Computed values

DFT (r2SCAN) predicts that the (001) surface of HfVSe4 (#14) (t_film = 8.9 Å) (remark: doubtful: it includes the strain energy of another functional's geometry) has a surface energy of 0.65 J/m^2.

DFT-PBE predicts that Sc3In2AlN6 (#156) has a length of lattice vector a of 3.490 Å and a unit cell dimension c of 16.37 Å.

When CoSi2 (Fm-3m) is measured, the work function is 4.4 eV (approximate mid-value of reported values). vdW-DF-cx gives the (111) surface of fluorite-type cobalt disilicide (#225) (t_film = 12.3 Å) an electron work function of 5.13 eV.

As measured, PbCl2 (Pnma) has a = 7.605 Å (compiled crystal data, on the paper's own axes). DFT-PBEsol gives orthorhombic lead chloride a length of lattice vector a of 7.546 Å, a cell length b of 4.487 Å and a unit cell dimension c of 9.075 Å.

DFT-PBEsol gives the (010) surface of TaNbP2 (Pmm2) (14.9 Å film) a surface energy of 3.08 J/m^2.

DFT-PBEsol predicts that an I-for-Te substitution (6-fold site) in a sheet of SnBi2Te4 (doped with 6.25% iodine) (remark: doubtful: the moment doesn't fit the electron count, so bands are partly filled on this k-mesh) has a total spin moment per cell of 0.741 μ_B and a maximum atom-resolved spin moment of 0.025 μ_B.

DFT (LDA) predicts that SnSiC2 (#115) has a largest normal-mode wavenumber at the simulation cell's Brillouin-zone center of 730.6 cm⁻¹ and a ΔH_mix relative to SnC (F-43m) and SiC (F-43m) of 98.76 meV per atom.

DFT (r2SCAN) gives the (111) surface of cubic potassium hexabromoplatinate(IV) (#225) (t_film = 5.8 Å) a CBM depth below vacuum of 4.75 eV.

In the lab, Cu (fcc, Fm-3m) shows a work function of 4.4 eV (polycrystal). DFT (r2SCAN) predicts that the (10-10) surface of hcp copper (#194) (t_film = 13.1 Å) has an electron work function of 4.68 eV.

DFT-PBE predicts that Ir2PtPd2Ni3Si4 (#6) has an average Pt nearest-neighbor distance of 2.470 Å and an average Ir nearest-neighbor distance of 2.392 Å.

As measured, AlAs (F-43m) has an ionisation energy of 6 eV. DFT-PBEsol predicts that the (110) surface of zinc-blende AlAs (F-43m) (18.1 Å film) has an ionization energy of 5.35 eV.

DFT (r2SCAN) predicts that LaIr3 (#12) has a D(E) averaged from about 0.4 eV below to about 0.4 eV above EF of 0.790 states/eV per atom.

DFT-PBEsol gives neutral Ti on the Al site (site 2 of 4) in Ti3Al5 (#47) (Ti-rich environment, 32 atoms per supercell) an E_f of 0.15 eV.

DFT-PBEsol predicts that La substituting for Sr in SrCd2As2 (P-3m1) (under +1.2% of biaxial strain in the (0001) plane (on the ordered crystal's own axes), 1 in 6) (remark: doubtful) has a substitutional energy of -0.03 eV.

r2SCAN+rVV10 predicts that a Fe-for-Ni substitution in NiTeSe (#156) (1 out of 9) has a substitutional energy of 0.59 eV.

DFT (r2SCAN) predicts that germanium nitride (Ge3N4) (#220) has a computed widest band gap in the vicinity of the Fermi level of 2.255 eV and a computed gap between the highest occupied and lowest unoccupied levels of 2.255 eV.